First-principles data

Experiment gives InN (P63mc) an electron affinity of 5.7 eV.
Q: What does PBE give for a (11-20) slab of wurtzite indium(III) nitride (5.4 Å slab)?
A: The CBM depth below vacuum is 4.8 eV.

Q: What does LDA give for a (11-20) slab of HgCdAsI in R3m, No. 160 (8.9 Å slab)?
A: The CBM depth below vacuum is 4.1 eV.

Q: What does PBE give for a (111) slab of vacancy-ordered double perovskite cesium hexaiodostannate (13.9 Å slab)?
A: The CBM depth below vacuum is 5.2 eV.

Task: estimate the PBE0@PBE result for a (11-20) slab of AgBaAs in P6₃/mmc, No. 194 (9.0 Å slab).
Answer: CBM depth below vacuum 2.5 eV

In the lab, the (100) surface of Ga2O3 (C2/m) shows an electron affinity of 4 eV (single crystal, (100) face, photoemission spectroscopy).
Task: estimate the vdW-DF2 result for a (100) slab of monoclinic gallium(III) oxide (17.9 Å slab).
Answer: CBM depth below vacuum 5.3 eV

Task: estimate the PBEsol result for the (100) surface of Ga2PAs in P-4m2 (13.7 Å film).
Answer: CBM depth below vacuum 4.3 eV

Task: estimate the r2SCAN result for a nanosheet of In₂SbI in P6₃mc, No. 186 (2L) (remark: doubtful).
Answer: CBM depth below vacuum 3.8 eV

Task: estimate the r2SCAN result for the (11-20) surface of HCdOCl in P63mc (5.5 Å film).
Answer: CBM depth below vacuum 4.1 eV

Task: estimate the r2SCAN result for a (11-20) slab of AlGaO₃ in R-3, No. 148 (9.9 Å slab).
Answer: CBM depth below vacuum 4.3 eV

Q: What does LDA give for a nanosheet of MgH₄ZnO₄?
A: The CBM depth below vacuum is 1.6 eV.

Q: What does PBEsol give for a (0001) surface slab of gadolinia (~12 Å thick, outermost O replaced by Se)?
A: The CBM depth below vacuum is 5.5 eV.

Q: What does optB86b-vdW give for a nanosheet of ZnGeBr₆ in R3, No. 146 (2L) (remark: doubtful: the reference from which the result counts may be unsound)?
A: The CBM depth below vacuum is 5.7 eV.